Simulation summary

compound	space group	case	observed	functional	remark	result
NiAs-type magnesium telluride	-	-	MgTe (F-43m): band gap 3.5 eV (quoted in the Experimental column of Table 1)	HSE06	-	calculated direct gap Eg,dir 2.746 eV; orientationally averaged effective hole mass (harmonic average) 0.310 m₀
tin dioxide (SnO2)	Pbca, no. 61	-	SnO2 (P42/mnm): band gap 3.6 eV (n-type)	DD-PBE0	-	calculated direct gap Eg,dir 3.486 eV
CH6N4O4	P21/c, no. 14	at a pressure of 6 GPa	-	DD-r²SCANH	doubtful: the step to a band edge, which was taken from another method's bands, may not hold here	calculated direct gap Eg,dir 4.803 eV
alpha-mercury sulfide	-	shear strain of +3% between the [1-100] and [11-20] directions	unstrained HgS (P3121): band gap 2.1 eV (red form)	GW (G₀W₀@r²SCAN)	-	calculated direct gap Eg,dir 2.813 eV